Simulation summary

formula & symmetry & system & observed & theory & result \\
\hline
Tl3MnBr5 & C2/c & transition: Néel & - & r2SCAN+rVV10 fit to orders & Curie-Weiss temperature from energy mapping -40 K; magnon bandwidth from energy mapping 3 meV; spin-wave velocity (total-energy mapping) 1.8 km s⁻¹ \\
Cs1 Mn2 S1 Sb1 & I4mm, #107 & transition: Néel & - & r2SCAN+rVV10 fit to orders & Curie-Weiss temperature from energy mapping -1928 K \\
Mg4 Mn1 O5 & C2/m, #12 & transition: Néel & - & r2SCAN+U fit to orders & Curie-Weiss temperature from energy mapping -102 K; magnon bandwidth from energy mapping 10 meV; spin-wave velocity (total-energy mapping) 4.4 km s⁻¹ \\
Cl3 Cr1 Na1 & Cc, #9 & transition: Curie & - & PBE+U fit to orders & Curie-Weiss temperature from energy mapping 100 K; magnon bandwidth from energy mapping 25 meV; spin-wave stiffness D from energy mapping 51 meV Å² \\
Fe5 Li2 S8 & P1, #1 & transition: Curie & - & r2SCAN fit to orders & Curie-Weiss temperature from energy mapping -2351 K \\
BaFe2(AsO4)2 & P1 & transition: Néel & - & r2SCAN+U fit to orders & Curie-Weiss temperature from energy mapping 64 K; magnon bandwidth from energy mapping 24 meV; spin-wave velocity (total-energy mapping) 1.8 km s⁻¹ \\
VOF & Pmn21 & transition: Curie & VOF (rutile, P42/mnm): Curie-Weiss temperature -10 K & PBE+U fit to orders & Curie-Weiss temperature from energy mapping 392 K; magnon bandwidth from energy mapping 177 meV; spin-wave stiffness D from energy mapping 115 meV Å² \\
ilmenite NiTiO3 & R-3 & transition: Néel & Curie-Weiss temperature -13 K (ilmenite, dc susceptibility), highest magnon energy 3.7 meV (at 2.4 K, by inelastic neutron scattering, on a single crystal) & r2SCAN+U fit to orders & Curie-Weiss temperature from energy mapping -1 K; magnon bandwidth from energy mapping 5 meV; spin-wave velocity (total-energy mapping) 1.3 km s⁻¹ \\
rock-salt MnO & Fm$\bar{3}$m, #225 & transition: Néel & Curie-Weiss temperature -610 K (fcc) & r2SCAN fit to orders & Curie-Weiss temperature from energy mapping -670 K; magnon bandwidth from energy mapping 43 meV; spin-wave velocity (total-energy mapping) 16.4 km s⁻¹ \\
Cl3 Fe1 O1 Zn1 & Pmm2, #25 & transition: Néel & - & r2SCAN+U+rVV10 fit to orders & Curie-Weiss temperature from energy mapping -631 K; magnon bandwidth from energy mapping 52 meV \\
F4 N2 Ra1 V1 & I$\bar{4}$m2, #119 & transition: Néel & - & r2SCAN+U fit to orders & Curie-Weiss temperature from energy mapping -317 K; magnon bandwidth from energy mapping 54 meV; spin-wave velocity (total-energy mapping) 42.8 km s⁻¹ \\
CaMn4O8 & P-1 & transition: Néel & - & r2SCAN+U fit to orders & Curie-Weiss temperature from energy mapping 16 K \\
As1 Fe1 K1 O4 & R$\bar{3}$, #148 & transition: Néel & - & r2SCAN+U fit to orders & Curie-Weiss temperature from energy mapping 62 K; magnon bandwidth from energy mapping 23 meV; spin-wave velocity (total-energy mapping) 1.7 km s⁻¹ \\
Co1 O8 Rb1 Se2 & P$\bar{3}$, #147 & - & - & r2SCAN+U fit to orders & Curie-Weiss temperature from energy mapping 18 K \\
C1 Mn1 N2 & R$\bar{3}$m, #166 & transition: Néel & - & r2SCAN fit to orders & Curie-Weiss temperature from energy mapping -378 K; magnon bandwidth from energy mapping 27 meV; spin-wave velocity (total-energy mapping) 19.4 km s⁻¹ \\
Fe4 Li2 O7 & C2, #5 & transition: Néel & - & r2SCAN+U fit to orders & Curie-Weiss temperature from energy mapping -1461 K \\
Cd1 Ni1 O4 V1 & Imma, #74 & transition: Curie & - & r2SCAN fit to orders & Curie-Weiss temperature from energy mapping 79 K; magnon bandwidth from energy mapping 88 meV; spin-wave stiffness D from energy mapping 30 meV Å² \\
orthorhombic LuCrO$_{3}$ & - & transition: Néel & - & r2SCAN+U fit to orders & Curie-Weiss temperature from energy mapping -73 K; magnon bandwidth from energy mapping 13 meV; spin-wave velocity (total-energy mapping) 4.7 km s⁻¹ \\
Ba2 Ni1 O6 U1 & Fm$\bar{3}$m, #225 & - & - & r2SCAN+U fit to orders & Curie-Weiss temperature from energy mapping 29 K \\
BaFe2O4 & P-62m & transition: Néel & - & r2SCAN+U fit to orders & Curie-Weiss temperature from energy mapping -1369 K; magnon bandwidth from energy mapping 134 meV; spin-wave velocity (total-energy mapping) 37.1 km s⁻¹ \\
Ba1 Ni2 O8 P2 & R$\bar{3}$, #148 & transition: Néel & - & r2SCAN+U fit to orders & Curie-Weiss temperature from energy mapping -22 K; magnon bandwidth from energy mapping 6 meV; spin-wave velocity (total-energy mapping) 3.4 km s⁻¹ \\
Cr2F5 & C2/c & - & Curie-Weiss temperature -95 K (from the magnetic susceptibility) & r2SCAN+U fit to orders & Curie-Weiss temperature from energy mapping -12 K \\
double perovskite La$_{2}$FeCrO$_{6}$ & R$\bar{3}$, #148 & - & - & r2SCAN+U fit to orders & Curie-Weiss temperature from energy mapping -122 K \\
Cl3 Cr1 Cs1 & Cmcm, #63 & transition: Néel & - & r2SCAN+U+rVV10 fit to orders & Curie-Weiss temperature from energy mapping -246 K \\
F5 Mn2 & P$\bar{1}$, #2 & - & F5 Mn2 (phase not stated): Curie-Weiss temperature -45 K (magnetic susceptibility) & r2SCAN+U fit to orders & Curie-Weiss temperature from energy mapping 236 K \\
CaCrSb & P4/nmm & transition: Néel & - & r2SCAN+rVV10 fit to orders & Curie-Weiss temperature from energy mapping -1980 K; magnon bandwidth from energy mapping 156 meV; spin-wave velocity (total-energy mapping) 45.9 km s⁻¹ \\
Fe1 K2 O5 Y2 & P1, #1 & transition: Néel & - & r2SCAN+U fit to orders & Curie-Weiss temperature from energy mapping -280 K \\
Cr1 F3 & R$\bar{3}$c, #167 & transition: Néel & Curie-Weiss temperature -124 K & r2SCAN+U fit to orders & Curie-Weiss temperature from energy mapping -25 K; magnon bandwidth from energy mapping 6 meV; spin-wave velocity (total-energy mapping) 1.8 km s⁻¹ \\
Mn7O6F2 & Imm2 & transition: Curie & - & r2SCAN+U fit to orders & Curie-Weiss temperature from energy mapping -693 K \\
HeCoF3 & P4/mbm & transition: Néel & - & r2SCAN+U fit to orders & Curie-Weiss temperature from energy mapping -889 K; magnon bandwidth from energy mapping 105 meV; spin-wave velocity (total-energy mapping) 35.1 km s⁻¹ \\
Cl7 Cu1 Mo1 Sc1 & P$\bar{1}$, #2 & transition: Néel & - & r2SCAN+rVV10 fit to orders & Curie-Weiss temperature from energy mapping -844 K \\
F3 Fe2 O1 & C2/m, #12 & transition: Curie & - & r2SCAN+U fit to orders & Curie-Weiss temperature from energy mapping -550 K; magnon bandwidth from energy mapping 67 meV \\